[DFT (r2SCAN)] B1 LiF, +1% uniaxial strain along [001]: average volume per atom = 8 A^3/atom [measured: unstrained LiF (Fm-3m): volume 8.17 Å³/atom (diffraction)]
[DFT-PBEsol] Mo2CSi (space group P-6m2): N(E) within ~0.2 eV of EF = 0.387 states/eV per atom, Fermi-surface average of vF = 4.221 10⁵ m/s, G_VRH = 158.4 GPa, Hill Young's modulus EH = 398.7 GPa, C11 = 420.3 GPa, C12 = 179.8 GPa
[DFT-PBE] Nb (space group Im-3m), at 6 GPa: bulk elastic modulus = 190 GPa [measured: Nb (bcc, Im-3m) at ambient pressure: bulk modulus 170.2 GPa]
[DFT-PBEsol] α-quartz SiO2 (space group P3121), -1.2% biaxial strain in the (0001) plane (remark: without LO-TO splitting): highest-frequency Γ mode without LO–TO splitting = 1137 cm-1 [measured: unstrained SiO2 (P3221): highest zone-centre phonon 1157 cm⁻¹ (1.5 K, infrared reflectivity fit)]
[DFT-PBEsol] ilmenite-type MgSiO3, at 12 GPa: C33 = 419.1 GPa, C44 = 128.2 GPa, Poisson's ratio (Hill) = 0.262, longitudinal sound speed in the polycrystalline material = 10.60 km/s, vt (polycrystal) = 6.022 km/s, θD from elastic constants = 981.4 K [measured: MgSiO3 (akimotoite, R-3) at ambient pressure: Poisson's ratio 0.24, longitudinal speed of sound 10.1 km/s; MgSiO3 (ilmenite, R-3): transverse speed of sound 5.9 km/s (298 K, VRH aggregate from single-crystal moduli); MgSiO3 (ilmenite, R-3) at ambient pressure: C33 382 GPa (single crystal), C44 106 GPa (single crystal), Debye temperature 943 K (from elastic constants, from room-temperature mean sound velocity)]
[B3LYP] cubic BaF2 (space group Fm-3m), -2.4% uniaxial strain along [001]: calculated lowest direct bandgap = 9.178 eV [measured: unstrained BaF2 (fluorite, Fm-3m): smallest direct gap 11.0 eV (single crystal, Γ15-Γ1 interband transition, above exciton peak, reflection spectra)]
[PET-OMat-S (machine-learned potential)] alpha-AlLiO2, -4.5% uniaxial strain along [0001], other dimensions held (remark: without LO-TO splitting): highest-frequency Γ mode without LO–TO splitting = 719 cm-1
[DFT (LDA)] SrAs2O6 (space group P-31m): formation enthalpy = -2.1 eV atom⁻¹
[DFT-PBE] antifluorite Li2Se (space group Fm-3m): average volume per atom = 18 A^3/atom [measured: volume 18.05 Å³/atom (diffraction)]
[DFT (LDA)] TaVC (space group P3m1): average volume per atom = 12 A^3/atom
[DFT (r2SCAN)] fcc Pb: a-axis length = 5.001 angstrom, ρ_calc = 11.01 g/cc, average nearest-neighbor distance = 3.536 angstrom, avg. distance from Pb to its 12 NNs = 3.536 angstrom [measured: a = 4.949 Å (fcc), density 11340 kg/m³, or 11.34 g/cm³ (sheet)]
[DFT-PBEsol] Al2YScN4 (space group R3m): G_VRH = 135.1 GPa, Hill Young's modulus EH = 334.4 GPa, C11 = 394.7 GPa, C12 = 133.9 GPa, C13 = 93.37 GPa